Computed values

According to PBE, BiInSr (space group P6_3/mmc, #194) has a volumetric mass density of 6.671 g/cm3, an average nearest-neighbour interatomic distance of 3.384 Å, an a of 5.555 Å, a cell parameter along the c axis of 7.664 Å and a mean distance between the indium site and the 3 closest atoms of 3.207 Å.

At the PBEsol level, Ga2Al2PAs3 (space group R3m, #160) shows a volumetric mass density of 4.208 g/cm3, an average nearest-neighbour interatomic distance of 2.418 Å, an a of 3.971 Å, a cell parameter along the c axis of 38.93 Å and a mean distance between the aluminum site and the 4 closest atoms of 2.433 Å.

At the LDA level, cubic AlLaO3 (space group Pm-3m, #221) ((001) biaxial strain, ε = +1.5%) shows a volumetric mass density of 6.622 g/cm3, an average nearest-neighbour interatomic distance of 2.033 Å, a min. La–1NN distance of 2.656 Å, a d_max from La to its first coordination shell of 2.689 Å and an εzz (z normal to the (001) plane) of -1.038 %. As measured, unstrained AlLaO3 (pseudocubic perovskite, R-3c) has a density of 6.51 g/cm³ (single crystal, 298 K).

At the rev-vdW-DF2 level, Sn4SSe3 (space group Pm, #6) shows a volumetric mass density of 5.780 g/cm3, an average nearest-neighbour interatomic distance of 2.738 Å, an a of 4.430 Å, a length of lattice vector b of 4.159 Å, a cell parameter along the c axis of 11.60 Å and a conventional unit cell angle β of 90.02 degrees.

At the PBE level, MgSO (space group R3) shows a volumetric mass density of 2.900 g/cm3, an average nearest-neighbour interatomic distance of 1.873 Å, an a of 7.742 Å, a cell parameter along the c axis of 9.578 Å and an average distance from the S site to its first coordination shell of 1.741 Å.

According to r2SCAN, VW3GeSi7 (space group Cm, #8) has a volumetric mass density of 8.975 g/cm3, an average nearest-neighbour interatomic distance of 2.584 Å, an a of 8.463 Å, a length of lattice vector b of 3.211 Å, a cell parameter along the c axis of 12.41 Å and a conventional unit cell angle β of 107.0 degrees.

According to PBEsol, NiCu2Co (space group P3m1, #156) has a volumetric mass density of 9.355 g/cm3, an average nearest-neighbour interatomic distance of 2.446 Å, an a of 2.476 Å, a cell parameter along the c axis of 8.182 Å and a mean distance between the copper site and the 12 closest atoms of 2.501 Å.

According to PBEsol, Re2CrO9 (space group P4/mmm, #123) has a volumetric mass density of 6.128 g/cm3, an average nearest-neighbour interatomic distance of 1.846 Å, an a of 3.720 Å, a cell parameter along the c axis of 11.13 Å and a mean distance between the chromium site and the 6 closest atoms of 1.856 Å.

At the r2SCAN level, Cd2STe (space group P6_3mc, #186) (ordered P3m1 structure with 50% unlike-atom pairs) shows a volumetric mass density of 5.297 g/cm3 and an average nearest-neighbour interatomic distance of 2.623 Å.

At the PBE level, Ta2LiNaO4 (space group P-3m1, #164) shows a volumetric mass density of 9.052 g/cm3, an average nearest-neighbour interatomic distance of 2.174 Å, an a of 2.941 Å, a cell parameter along the c axis of 11.16 Å and a mean distance between the tantalum site and the 6 closest atoms of 2.159 Å.

According to PBE, KLi2AuO2 (space group Ama2) has a volumetric mass density of 4.886 g/cm3, an average nearest-neighbour interatomic distance of 2.049 Å, an a of 5.782 Å, a length of lattice vector b of 5.583 Å and a cell parameter along the c axis of 11.87 Å.

According to PBE, gray As (space group R-3m, #166) has a volumetric mass density of 5.511 g/cm3, an average nearest-neighbour interatomic distance of 2.555 Å, an a of 3.817 Å, a cell parameter along the c axis of 10.74 Å and a mean distance between the arsenic site and the 3 closest atoms of 2.555 Å. Experimentally, it has a density of 5.72 g/cm³ (grey metallic (rhombohedral)) and a = 3.76, c = 10.548 Å (α (metallic, rhombohedral), 299 K).

According to PBEsol, Cu2Sc (space group I4/mmm, #139) has a volumetric mass density of 6.531 g/cm3, an average nearest-neighbour interatomic distance of 2.645 Å, an a of 3.254 Å, a cell parameter along the c axis of 8.261 Å and a mean distance between the copper site and the 10 closest atoms of 2.691 Å.

At the PBE level, GaScO3 (space group R-3, #148) shows a volumetric mass density of 4.902 g/cm3, an average nearest-neighbour interatomic distance of 1.991 Å, an a of 5.220 Å, a cell parameter along the c axis of 14.01 Å and a mean distance between the scandium site and the 6 closest atoms of 2.140 Å.

According to r2SCAN, Al3In3P3Sb2As (space group Aem2, #39) has a volumetric mass density of 4.457 g/cm3, an average nearest-neighbour interatomic distance of 2.502 Å, an a of 12.82 Å, a length of lattice vector b of 8.341 Å and a cell parameter along the c axis of 11.66 Å.

At the PBEsol level, GaScYN3 (space group I4mm, #107) shows a volumetric mass density of 5.655 g/cm3, an average nearest-neighbour interatomic distance of 2.127 Å, an a of 3.206 Å, a cell parameter along the c axis of 14.03 Å and a mean distance between the gallium site and the 6 closest atoms of 2.312 Å.

At the PBEsol level, TiZr2HfSi4 (space group Pmm2) shows a volumetric mass density of 6.428 g/cm3, an average nearest-neighbour interatomic distance of 2.652 Å, an a of 3.757 Å, a length of lattice vector b of 7.517 Å, a cell parameter along the c axis of 4.767 Å and a mean distance between the hafnium site and the 10 closest atoms of 2.831 Å.

At the PBEsol level, SrAl2ZrO6 (space group Imm2) shows a volumetric mass density of 5.309 g/cm3, an average nearest-neighbour interatomic distance of 1.955 Å, an a of 5.301 Å, a length of lattice vector b of 7.422 Å, a cell parameter along the c axis of 5.227 Å and a mean distance between the strontium site and the 12 closest atoms of 2.666 Å.

According to PBEsol, Co5Re3 (space group Pmm2, #25) has a volumetric mass density of 14.76 g/cm3, an average nearest-neighbour interatomic distance of 2.490 Å, an a of 2.608 Å, a length of lattice vector b of 4.131 Å, a cell parameter along the c axis of 8.915 Å and a mean distance between the cobalt site and the 12 closest atoms of 2.550 Å.

According to r2SCAN, spinel Rh2CdO4 has a volumetric mass density of 7.412 g/cm3, an average nearest-neighbour interatomic distance of 2.075 Å, an a of 8.815 Å and a mean distance between the cadmium site and the 4 closest atoms of 2.186 Å. In experiments on it, a = 8.781 Å (spinel).

According to PBEsol, wurtzite LiCl has a volumetric mass density of 1.718 g/cm3, an average nearest-neighbour interatomic distance of 2.369 Å, an a of 3.910 Å, a cell parameter along the c axis of 6.192 Å and a mean distance between the lithium site and the 4 closest atoms of 2.371 Å. When LiCl (P63mc) is measured, a = 3.852, c = 6.118 Å (film, 223 K, powder X-ray diffraction). When LiCl (cubic, Fm-3m) is measured, the density is 2.07 g/cm³ (298 K).

At the PBEsol level, B3Al2NP4 (space group Cm, #8) shows a volumetric mass density of 2.426 g/cm3, an average nearest-neighbour interatomic distance of 1.856 Å, an a of 6.087 Å, a length of lattice vector b of 3.506 Å, a cell parameter along the c axis of 14.52 Å and a conventional unit cell angle β of 97.80 degrees.

According to rev-vdW-DF2, B2NSb (space group P-6m2, #187) has a volumetric mass density of 4.240 g/cm3, an average nearest-neighbour interatomic distance of 1.941 Å, an a of 3.363 Å, a cell parameter along the c axis of 6.295 Å and a mean distance between the antimony site and the 3 closest atoms of 1.941 Å.

According to r²SCAN+D3(BJ), SnSSe (space group P3m1, #156) (ordered P3m1 structure with 20% unlike-atom pairs) has a volumetric mass density of 5.170 g/cm3, an average nearest-neighbour interatomic distance of 2.632 Å, an a of 3.743 Å and a cell parameter along the c axis of 30.41 Å.